{"formula": "orthorhombic Cs2Te3", "sg": "Cmc21, orthorhombic", "xc": "mBJ", "hole mass (harmonic mean over directions) [m_e]": 1.646}
{"formula": "CaIrO3", "sg": "Cmcm", "case": "Bi substituting for Ir, 1 in 6", "xc": "DFT-PBEsol", "density of states within about 0.4 eV of the Fermi level [states/eV per atom]": 0.456}
{"formula": "orthorhombic GaPSr (100)", "sg": "Pnma, orthorhombic", "case": "10.8 Å film", "xc": "r²SCAN+rVV10", "surface energy [J/m²]": 1.13}
{"formula": "tetragonal GeMgTa (100)", "sg": "P4/nmm, tetragonal", "case": "11.9 Å film", "xc": "DFT (r2SCAN)", "work function [eV]": 4.25}
{"formula": "tetragonal Ca5In", "sg": "P4/mmm, tetragonal", "case": "Pb_In, 1 in 4", "xc": "DFT (r2SCAN)", "change in volume per atom [%]": 0.412}
{"formula": "orthorhombic O4TiV (110)", "sg": "Pmma, orthorhombic", "case": "4.0 Å film", "xc": "DFT-PBEsol", "surface energy [J/m²]": 1.44}
{"formula": "orthorhombic CoHf6Pd2", "sg": "Amm2, orthorhombic", "xc": "PET-OMat-S (machine-learned potential)", "lowest optical phonon at the zone centre (negative if imaginary) [cm⁻¹]": 46.79}
{"formula": "LiCN4H2O", "case": "B_C in a sheet, 1 in 4", "xc": "DFT (r2SCAN)", "ionization energy [eV]": 5.16}
{"formula": "hexagonal C2InSnTi4", "sg": "P-6m2, hexagonal", "case": "Al_In, 1 in 4", "xc": "mTASK", "density of states within about 0.4 eV of the Fermi level [states/eV per atom]": 0.364}
{"formula": "orthorhombic CaPd2Sb", "sg": "Pnma, orthorhombic", "xc": "HISS", "density of states within about 0.4 eV of the Fermi level [states/eV per atom]": 0.222}
{"formula": "rhombohedral Cu2Rh2Zn3", "sg": "R-3m, rhombohedral", "xc": "DFT-PBEsol", "bulk modulus [GPa]": 172}
{"formula": "SeTeW", "case": "two-dimensional structure", "xc": "hybrid DFT (HSE06)", "density of states within about 0.4 eV of the Fermi level [states/eV per atom]": 0.175}
{"formula": "orthorhombic NbO5V", "sg": "Pnma, orthorhombic", "case": "Zr_Nb, 1 in 4", "xc": "SCAN+rVV10", "remark": "doubtful: it includes the strain energy of another functional's geometry", "substitution energy [eV]": 0.36}
{"formula": "rhombohedral Cd2S2Te3Zn3 (11-20)", "sg": "R3m, rhombohedral", "case": "8.4 Å film", "xc": "HISS", "ionization energy [eV]": 6.19}
{"formula": "In5Ga2P2As5", "sg": "Cm", "xc": "DFT (r2SCAN)", "theoretical gap between filled and empty levels [eV]": 0.100}
{"formula": "orthorhombic Ga2Ni2Sr", "sg": "Cmme, orthorhombic", "case": "Pd_Ni (5-fold site), 1 in 12", "xc": "DFT (r2SCAN)", "substitution energy [eV]": -0.99}
{"formula": "delta-Al3Ni2", "case": "Li_Ni, 1 in 12", "xc": "DFT-PBEsol", "density of states within about 0.4 eV of the Fermi level [states/eV per atom]": 0.285}
{"formula": "tetragonal CdHgS4Zn2", "sg": "I-4, tetragonal", "xc": "DFT-PBEsol", "electron effective mass [electron masses]": 0.11}
{"formula": "hexagonal Ag2S6SeV3 (10-10)", "sg": "P-62m, hexagonal", "case": "4.7 Å film", "xc": "SevenNet-0 (machine-learned potential)", "surface energy [J/m²]": 0.69}
{"formula": "tetragonal As4BeCdSi2", "sg": "I-4, tetragonal", "case": "Al_Cd, 1 in 4", "xc": "AM05", "theoretical widest gap near the Fermi level [eV]": 0.938, "theoretical gap between filled and empty levels [eV]": 0.000}
{"formula": "MoP", "sg": "P-6m2", "case": "F substituting for P, 5.56% F", "xc": "DFT (r2SCAN)", "lattice constant a [Å]": 3.216, "lattice constant c [Å]": 3.208, "mean distance from the doped site to its 6 nearest neighbours [Å]": 2.515, "change in volume per atom [%]": -0.365}
{"formula": "PdNiGa", "sg": "P4/nmm", "case": "Al substituting for Ga, 1 in 8", "xc": "r²SCAN+SOC", "density of states within about 0.4 eV of the Fermi level [states/eV per atom]": 0.591}
{"formula": "tetragonal AgAlAu2Te4", "sg": "I-42m, tetragonal", "case": "V_Te^{0}, 32-atom cell", "xc": "DFT-PBEsol", "density of states within about 0.4 eV of the Fermi level [states/eV per atom]": 0.446}
{"formula": "tetragonal Ga3InN4", "sg": "P-4m2, tetragonal", "case": "Ga_In^{0}, 32-atom cell", "xc": "hybrid DFT (HSE06)", "theoretical widest gap near the Fermi level [eV]": 2.127, "theoretical gap between filled and empty levels [eV]": 2.127, "measured": "Ga3InN4 (alloy, P63mc): band gap = 2.55 eV (film, 105 nm, 295 K, optical transmission)"}